Computed values

DFT-PBE predicts that AlCu (space group P4/mmm) (under biaxial strain of -1% in the (110) plane) has a lowest optical phonon at the zone centre (negative if imaginary) of 224.0 cm⁻¹.
DFT-PBE gives a 2D sheet of GeSc2Te4 a lowest optical phonon at the zone centre (negative if imaginary) of 36.95 cm⁻¹.
DFT (r2SCAN) predicts that Mn2GaAlGe2 (space group P4mm) has a density of states at the Fermi level of 0.306 states/eV per atom, a spin polarisation near the Fermi level of 42.96 % and a largest spin moment on one atom of 2.517 μB.
PBE+D3(BJ) predicts that PbFCl-type BiOBr (under biaxial strain of +2.4% in the (001) plane) has a lattice constant a of 4.031 Å, a lattice constant c of 7.781 Å, a density of 8.009 g/cm³, a mean distance to the nearest neighbour of 2.645 Å, a shortest distance from Br to its first shell of neighbours of 3.215 Å and a longest distance from Br to its first shell of neighbours of 4.031 Å. In experiments on unstrained BiOBr (PbFCl type, P4/nmm), a = 3.92, c = 8.09 Å. In experiments on unstrained BiOBr (tetragonal, P4/nmm), the density is 8.08 g/cm³ (298 K).
DFT (r2SCAN) gives Mo6TiPt (space group Pm-3) (remark: doubtful: it includes the strain energy of another functional's geometry) a formation energy of -0.10 eV/atom.
PBE+D3(BJ) gives AuBi (space group P4/nmm) (on the lattice of InBi) a mean distance to the nearest neighbour of 2.924 Å and a mean distance from the Au site to its 8 nearest neighbours of 3.198 Å.
DFT-PBEsol predicts that MnTi2O4 (space group Fd-3m) (+3% uniaxial strain along [001], other dimensions held) has a density of states within about 0.4 eV of the Fermi level of 0.537 states/eV per atom, a spin polarisation near the Fermi level of -38.92 %, a largest spin moment on one atom of 4.125 μB, an energy relative to the unstrained cell of 6.513 meV/atom and a uniaxial stress, positive in tension of 6.887 GPa.
DFT-PBE predicts that wurtzite InAs (using the InP cell parameters) has a bulk modulus of 80 GPa. In experiments on unstrained InAs (zincblende, F-43m), the bulk modulus is 60 GPa.
DFT-PBEsol predicts that ScTaO4 (space group P-4m2) (at a pressure of 7.5 GPa) has a hole mass (harmonic mean over directions) of 1.112 m_e.
DFT-PBE gives LuTiCo11 (space group Imm2) a volume of 12.3 Å³/atom.
MACE-MPA-0+D3(BJ) (machine-learned potential) predicts that Zn3Bi2S2Cl8 (space group C2/m) (under biaxial strain of -0.5% in the (001) plane) has an energy relative to the unstrained cell of 0.265 meV/atom and a mean in-plane stress, positive in tension of -0.363 GPa.
rev-vdW-DF2 predicts that Ge2SbAsTe5 (space group P3m1) (under biaxial strain of -0.5% in the (0001) plane) has an energy relative to the unstrained cell of 0.384 meV/atom and a mean in-plane stress, positive in tension of -0.418 GPa.
DFT-PBEsol gives MnPt5Ni6 (space group P4/mmm) a density of states within about 0.4 eV of the Fermi level of 1.456 states/eV per atom, a spin polarisation near the Fermi level of -21.48 % and a largest spin moment on one atom of 3.319 μB.
DFT-PBE predicts that Co8Ge5Si3 (space group R3) has a lattice constant a of 6.442 Å, a lattice constant c of 15.88 Å, a density of 8.018 g/cm³, a mean distance to the nearest neighbour of 2.347 Å, a shortest distance from Ge to its first shell of neighbours of 2.335 Å and a longest distance from Ge to its first shell of neighbours of 2.851 Å.
DFT-PBE gives Ba2Cd2BiAsF2 (space group P4mm) (under biaxial strain of +0.5% in the (001) plane) a hole mass (harmonic mean over directions) of 0.250 m_e, an energy relative to the unstrained cell of 0.287 meV/atom and a mean in-plane stress, positive in tension of 0.349 GPa.
PBE0 gives CsKO (space group F-43m) (under biaxial strain of -0.8% in the (111) plane) a calculated smallest direct gap of 4.518 eV.
DFT-PBE gives Sr2HfSnO6 (space group P4/m) a lattice constant a of 5.764 Å, a lattice constant c of 4.179 Å, a density of 6.799 g/cm³, a mean distance to the nearest neighbour of 2.192 Å, a shortest distance from Sn to its first shell of neighbours of 2.069 Å and a longest distance from Sn to its first shell of neighbours of 2.089 Å.
DFT-PBEsol predicts that HfTiN (space group Pmn2_1) has a formation energy of -1.41 eV/atom.
DFT-PBEsol gives Cs2AgYCl6 (space group P4/mmm) a volume of 30.8 Å³/atom.
GFN1-xTB (tight binding) predicts that Ge2Si (space group P3m1) has a volume of 23.5 Å³/atom.
PET-OMat-S (machine-learned potential) gives MnSeTe (space group P21/c) (+2.4% uniaxial strain along [001]) an energy relative to the unstrained cell of 5.037 meV/atom and a uniaxial stress, positive in tension of 3.459 GPa.
WC gives RbNb2O5 (space group Cmmm) (remark: doubtful: it includes the strain energy of another functional's geometry) a formation energy of -2.64 eV/atom.
DFT-PBEsol gives SnFeH2 (space group Cmmm) (on the lattice of TiFeH2) (remark: doubtful) a mean distance to the nearest neighbour of 1.798 Å and a mean distance from the Sn site to its 7 nearest neighbours of 2.038 Å.
MACE-MPA-0 (machine-learned potential) predicts that MnFe2Pd4Ni5 (space group Pmm2) has a volume of 13.0 Å³/atom.
DFT-PBEsol gives Cu2ScAlO4 (space group P2/m) a shear modulus (Hill average) of 60.35 GPa, a Young's modulus (Hill average) of 161.1 GPa, a Poisson's ratio (Hill average) of 0.335, a longitudinal speed of sound in a polycrystal of 7.073 km/s and a transverse speed of sound in a polycrystal of 3.527 km/s.
PET-OMat-S (machine-learned potential) gives AuCu2Sn (space group Amm2) (under biaxial strain of +1% in the (001) plane) an energy relative to the unstrained cell of 0.666 meV/atom and a mean in-plane stress, positive in tension of 0.597 GPa.
DFT-PBE gives ZrGeSi2O8 (space group Imm2) a formation energy of -2.35 eV/atom.
DFT (r2SCAN) predicts that 4H-SiC (starting from P63mc structure 1) has a calculated smallest direct gap of 3.776 eV. Experiment gives SiC (cubic, F-43m) a smallest direct gap of 6.0 eV (300 K).
PBE+D3(BJ) gives Tl6Sb5Bi (space group P-4m2) (-3% uniaxial strain along [100]) a density of states within about 0.4 eV of the Fermi level of 0.227 states/eV per atom.
DFT (LDA) predicts that In2GaAlN4 (space group Ama2) (remark: doubtful: it includes the strain energy of another functional's geometry) has an energy relative to the I-4 order of 30.57 meV/atom.
RPBE gives HfZrO4 (space group P-4m2) (-3% biaxial strain in the (001) plane, other dimensions held) an energy relative to the unstrained cell of 38.54 meV/atom and a mean in-plane stress, positive in tension of -18.30 GPa.
DFT-PBE predicts that TiN (under biaxial strain of +1.5% in the (110) plane) has a volume of 9.8 Å³/atom. Experimentally, unstrained TiN (Fm-3m) has a volume of 9.49 Å³/atom (diffraction).